DFT results

crystal & space group & case & functional & remark & mean atomic volume [Å^3/atom] & experimental value \\
\hline
trigonal MoTa$_3$N$_2$ & P3m1, #156 & - & rMS-RPBEl & - & 13.1 & - \\
orthorhombic Ga$_2$MnPO$_8$ & Cmmm, #65 & - & PET-OMat-S (machine-learned potential) & - & 9.6 & - \\
Au5Sn & R32 & -1.5% biaxial strain in the (11-20) plane & PET-MAD-S 1.6 (machine-learned potential) & - & 18.5 & unstrained Au5Sn (R32): volume 17.88 Å³/atom (diffraction) \\
orthorhombic SnInAu$_6$ & Pmmm, #47 & - & PET-MAD-S 1.6 (machine-learned potential) & - & 19.3 & - \\
cubic WPb$_3$O$_6$ & Fm$\bar{3}$m, #225 & - & DFT-LDA & - & 15.3 & - \\
Ti4Ru2NiAl9 & P4mm & - & DFT (r2SCAN) & - & 14.7 & - \\
monoclinic C$_4$H$_7$BrClNS$_2$ & Cc, #9 & at 1 GPa & r2SCAN+D3(BJ) & - & 12.0 & - \\
cubic CuS & F$\bar{4}$3m, #216 & - & TM & - & 17.1 & CuS (P63/mmc): volume 17.04 Å³/atom (diffraction) \\
rhombohedral TaLi$_7$O$_6$ & R3, #146 & - & PET-MAD-S 1.6+D3(BJ) (machine-learned potential) & - & 9.0 & - \\
Cl & Cmce & +0.75% uniaxial strain along [100] & HSE06+D3 & - & 31.7 & unstrained Cl (Cmce): volume 29.05 Å³/atom (diffraction) \\
tetragonal HoNaRb$_2$F$_6$ & I4/m, #87 & - & SevenNet-l3i5 (machine-learned potential) & - & 18.1 & - \\
Pb3GeSe4 & Pm & Pm order & r2SCAN+rVV10 & - & 29.9 & - \\
monoclinic C$_8$H$_{12}$ & C2/c, #15 & - & r2SCAN+D3(BJ) & - & 8.0 & volume 7.89 Å³/atom (133 K, diffraction) \\
trigonal NiRhPt & P3m1, #156 & - & SevenNet-0 (machine-learned potential) & - & 13.8 & - \\
C4H4N8O2 & P21/c & at 3 GPa & HSE06+D3(BJ) & - & 8.9 & C4H4N8O2 (P21/c) at ambient pressure: volume 10.03 Å³/atom (153 K, diffraction) \\
X2-Sc$_2$SiO$_5$ & - & -0.75% isotropic strain within the (001) plane & rigid-ion Morse (force field) & - & 12.0 & - \\
tetragonal CuAu$_2$Pd$_5$ & I4/mmm, #139 & uniaxial strain ε = +2.25% along [100] & EAM (force field) & - & 15.0 & - \\
monoclinic C$_8$H$_{20}$Cl$_4$Se$_2$Sn & P2$_1$/c, #14 & at 0.5 GPa & rVV10 & - & 11.3 & C8H20Cl4Se2Sn (P21/c) at ambient pressure: volume 11.92 Å³/atom (120 K, diffraction) \\
tetragonal Sn$_3$Cu$_3$Ag & I4mm, #107 & - & MACE-MPA-0 (machine-learned potential) & - & 19.2 & - \\
CoNiV4Se8 & P-1 & at 5 GPa & DFT (PBEsol) & - & 15.6 & - \\
orthorhombic Cu$_2$Nb & Immm, #71 & - & DFT (PBEsol) & - & 13.5 & - \\
rhombohedral Fe$_3$CdO$_4$ & R$\bar{3}$m, #166 & - & LDA+U & - & 10.0 & - \\
Ti2Ir3Ni2Al3 & P4mm & - & DFT (PBEsol) & - & 13.3 & - \\
orthorhombic NiMn$_7$ & Pmmm, #47 & +3% isotropic strain within the (001) plane & DFT (PBEsol) & doubtful & 10.9 & - \\
rhombohedral Sn$_2$NiMgO$_6$ & R3, #146 & ferromagnetic (10$\bar{1}$1) planes stacked antiferromagnetically & DFT (r2SCAN) & - & 11.2 & - \\
tetragonal AlSc$_4$AgSe$_8$ & P$\bar{4}$2m, #111 & uniaxial strain ε = -1.2% along [100] & DFT (r2SCAN) & - & 28.9 & - \\
hexagonal CuKH$_3$ & P6$_3$/mmc, #194 & - & hybrid DFT (HSE06) & - & 13.2 & - \\
monoclinic Zn$_3$Pb$_2$Mg$_2$S$_7$ & Cm, #8 & - & MACE-MPA-0 (machine-learned potential) & - & 24.6 & - \\
cubic CmPt$_2$ & Fd$\bar{3}$m, #227 & uniaxial strain ε = +0.5% along [111] & DFT (PBEsol) & - & 18.5 & - \\
hexagonal Pt$_2$Si$_3$ & P6$_3$/mmc, #194 & uniaxial strain ε = +1% along [11$\bar{2}$0] & PET-OMat-S (machine-learned potential) & - & 16.3 & - \\
tetragonal Ga$_5$CoZr & P4/mmm, #123 & - & DFT (PBEsol) & - & 15.8 & - \\
orthorhombic HNiTe$_2$ & Pmn2$_1$, #31 & - & r2SCAN+rVV10 & doubtful: two programs disagree under rev-vdW-DF2 & 20.8 & - \\